Computed values

At the PET-OMAD-S (machine-learned potential) level, monoclinic TaNb2MoAs8 [Cm] shows a formation energy of -0.50 eV per atom.
According to DFT (PBE), rhombohedral Cd2Al3InO8 [R-3m] has a formation energy of -2.17 eV per atom.
At the optB88-vdW level, orthorhombic WMo2ReSe8 [Imm2] (remark: doubtful: it includes the strain energy of another functional's geometry) shows a formation energy of -0.49 eV per atom.
At the r2SCAN+rVV10 level, monoclinic Ta4NbMoC6 [Cm] (remark: doubtful: it includes the strain energy of another functional's geometry) shows a formation energy of -0.60 eV per atom.
According to LAK, tetragonal PbMgO2 [P4/nmm] (remark: doubtful: it includes the strain energy of another functional's geometry) has a formation energy of -1.85 eV per atom.
According to SevenNet-0 (machine-learned potential), Bi3YLu2O9 [P31m] has a formation energy of -2.37 eV per atom.
According to rev-vdW-DF2, an ultrathin sheet of trigonal AlBCO [P3m1] (1L) has a formation energy of -1.18 eV per atom.
According to AM05, A15 V3Sn [Pm-3n] has a formation energy of -0.12 eV per atom. As measured, it has a formation enthalpy of -66.9 kJ/mol, or -0.173 eV/atom (cubic, 298 K).
According to DFT (LDA), β1-Cu3Al [Fm-3m] (remark: doubtful: it includes the strain energy of another functional's geometry) has a formation energy of -0.16 eV per atom. Experiment gives Cu3Al (phase not stated) a formation enthalpy of -16.8 kcal/mol (298 K).
At the DFT (PBE) level, trigonal HfSeTe [P3m1] (remark: doubtful: it includes the strain energy of another functional's geometry) shows a formation energy of -1.08 eV per atom.
According to DFT (PBE), SnGe2Si9 [Cm] (remark: doubtful: it includes the strain energy of another functional's geometry) has a formation energy of 0.06 eV per atom.
At the DFT (r2SCAN) level, trigonal HfSSe [P3m1] (remark: doubtful: it includes the strain energy of another functional's geometry) shows a formation energy of -1.68 eV per atom.
According to PW91, monoclinic RbAgHfTe3 [P2_1/m] (remark: doubtful: it includes the strain energy of another functional's geometry) has a formation energy of -0.79 eV per atom.
At the DFT (PBE) level, tetragonal WRe2O9 [P4/mmm] shows a formation energy of -1.90 eV per atom.
According to PET-OMat-S (machine-learned potential), BiVC2 [P3m1] (remark: doubtful: it includes the strain energy of another functional's geometry) has a formation energy of 0.82 eV per atom.
According to PW91, monoclinic ScIn2Ga3N6 [Cm] (remark: doubtful: it includes the strain energy of another functional's geometry) has a formation energy of -0.60 eV per atom.
According to PW91, HfZrO4 [P21/m] (remark: doubtful: it includes the strain energy of another functional's geometry) has a formation energy of -3.56 eV per atom.
At the MACE-MPA-0 (machine-learned potential) level, triclinic Na8TeSeO10 [P1] shows a formation energy of -1.54 eV per atom.
According to PET-OMAD-S (machine-learned potential), an ultrathin sheet of Ta2MoWS8 has a formation energy of -1.04 eV per atom.
According to DFT (r2SCAN), trigonal SnGe [P3m1] has a formation energy of 0.10 eV per atom.
According to DFT (r2SCAN), tetragonal SrEuSi4 [I-4m2] (remark: doubtful: it includes the strain energy of another functional's geometry) has a formation energy of -0.49 eV per atom.
According to r2SCAN+rVV10, rhombohedral SnSb2Te4 [R-3m] (remark: doubtful: it includes the strain energy of another functional's geometry) has a formation energy of -0.16 eV per atom. In the lab, SnSb2Te4 (R-3m) shows a formation enthalpy of -143.6 kJ/mol, or -0.2126 eV/atom (powder, 298 K, EMF of concentration cells).
According to MACE-MPA-0 (machine-learned potential), orthorhombic TaTi2C3 [Immm] has a formation energy of -0.86 eV per atom.
According to DFT (LDA), a sheet of PdTa2S5Se [Cm] (1 layer) has a formation energy of -0.96 eV per atom.
According to DFT (r2SCAN), BaSrZrTiO6 [Pmmm] has a formation energy of -3.53 eV per atom.
According to WC, cubic Ba2ZrSnO6 [Fm-3m] has a formation energy of -2.87 eV per atom.
According to DFT (r2SCAN), monoclinic SnSi11 [Cm] has a formation energy of 0.06 eV per atom.
At the SCAN level, β-silicon nitride (remark: doubtful: it includes the strain energy of another functional's geometry) shows a formation energy of -1.34 eV per atom. In experiments on it, the formation enthalpy is -828 kJ/mol (powder, 298.15 K, fluorine combustion calorimetry).
According to MACE-MPA-0 (machine-learned potential), rhombohedral MgCdIn3AlO8 [R3m] has a formation energy of -2.03 eV per atom.
According to PET-OMAD-S (machine-learned potential), Ge5Si2C [P3m1] has a formation energy of 0.31 eV per atom.
According to PET-OMat-S (machine-learned potential), rhombohedral Ag2Au3Bi [R32] has a formation energy of 0.02 eV per atom.
At the DFT (r2SCAN) level, orthorhombic LaCeNi5Cu5 [Amm2] (remark: doubtful: it includes the strain energy of another functional's geometry) shows a formation energy of -0.22 eV per atom.